When Sr4Ni2O7 [Cmce] is calculated with PBE+U, the length of lattice vector a is 12.64 Å, the b-axis lattice constant is 5.478 Å and the lattice constant c is 10.70 Å. We ran PBEsol on Pb$_{2}$NbTaO$_{6}$ [P4/mmm] and found that its E$_{f}$ is -2.13 eV atom⁻¹. When BaNi$_{2}$Hf$_{2}$O$_{8}$ [R-3] is calculated with PBE+U, the magnetic moment is 0.00 Bohr magnetons per atom. When WSSe [P-3m1] (+2.4% equibiaxial strain in (0001), other strain components zero) is calculated with GW (G0W0 from PBE) (remark: doubtful), the calculated E$_{g}$ is 1.82 eV. Experiment gives WSSe (P3m1) an optical gap of 1.89 eV (film, 1 layer, 4 K, reflectance contrast and photoluminescence). We ran PBE on Sn$_{4}$SSe$_{3}$ [Pm] (+1% [001] uniaxial strain) and found that its average electron effective mass is 0.15 mₑ. We ran r2SCAN on HfWC [P3m1] and found that its Debye temperature Θ$_{D}$ from the average sound velocity is 406.4 K. When In$_{4}$NPAs$_{2}$ [R3m] is calculated with PBEsol, the mean atomic volume is 24.1 Å³/atom. We ran PBEsol on TiWO5 [Pmn21] and found that its length of lattice vector a is 3.774 Å, its b-axis lattice constant is 3.855 Å, its lattice constant c is 12.51 Å, its mass density is 5.685 g/cm³, its mean nearest-neighbor separation is 1.802 Å and its d$_{min}$(W–first shell) is 1.760 Å. We ran LDA on GeBiSbTe4 [R-3m] (+2% uniaxial strain along [1-100]) (remark: doubtful: the gap is so narrow that the bands may be inverted) and found that its hole effective mass (harmonic mean over directions) is 0.072 mₑ. We ran HSE06 on BiAlPAs [P3m1] (same cell size and shape as InAlPAs) and found that its calculated E$_{g}$ is 0.00 eV. When CaCuP [P63/mmc] (-0.75% biaxial strain in the (0001) plane) is calculated with LAK (remark: doubtful), the N(E) within ~0.2 eV of E$_{F}$ is 0.048 states/eV per atom. When CuInGeS$_{4}$ [I-4] is calculated with LDA, the calculated E$_{g}$ (direct) is 1.206 eV. When monoclinic BaBiO$_{3}$ [C2/m] ([010], [001] shear strain component = +4.5%) is calculated with r²SCAN+rVV10 (remark: doubtful: the gap is so narrow that the bands may be crossed or inverted), the calculated E$_{g}$ (direct) is 1.018 eV. We ran PBEsol on Mg$_{2}$Pt$_{3}$Zn [R-3m] and found that its N(E) within ~0.2 eV of E$_{F}$ is 0.419 states/eV per atom. When Pb4SSeTe2 [P2/m] is calculated with PW91, the calculated E$_{g}$ is 0.58 eV. When PbBi$_{2}$TiO$_{6}$ [R3] (biaxial ε$_{∥}$ = -1%, (0001) plane) is calculated with PBEsol, the calculated E$_{g}$ is 2.09 eV. We ran PBEsol on Zn$_{2}$STe [P-4m2] and found that its mean atomic volume is 23.3 Å³/atom. We ran PBE on Nb$_{3}$Ni$_{4}$B$_{7}$ [Cmcm] and found that its E$_{f}$ is -0.56 eV atom⁻¹. When SnSi3Ge4 [Amm2] (-2% biaxial strain in the (001) plane) is calculated with GFN1-xTB (tight binding), the lowest ω$_{opt}$(Γ) (< 0 if imaginary) is 30.08 cm-1. We ran PBEsol on Cu$_{2}$Se [Pn-3m] and found that its mean atomic volume is 22.7 Å³/atom. When Cu2Se (F-43m) is measured, the volume is 16.60 Å³/atom (diffraction). We ran SevenNet-l3i5 (machine-learned potential) on polar orthorhombic HfO$_{2}$ [Pca2$_{1}$] and found that its E$_{f}$ is -3.53 eV atom⁻¹. Measurements on HfO2 (monoclinic, P21/c) find a formation enthalpy of -1144.7 kJ/mol, or -3.9547 eV/atom (298 K). We ran PET-OMAD-S (machine-learned potential) on PbSnSTe [Pmm2] and found that its lowest ω$_{opt}$(Γ) (< 0 if imaginary) is -119.6 cm-1. We ran PW91 on Sn2GeSi [Pmm2] and found that its mean atomic volume is 29.3 Å³/atom. When TaTiSi4 [Amm2] is calculated with r2SCAN, the N(E) within ~0.2 eV of E$_{F}$ is 0.414 states/eV per atom.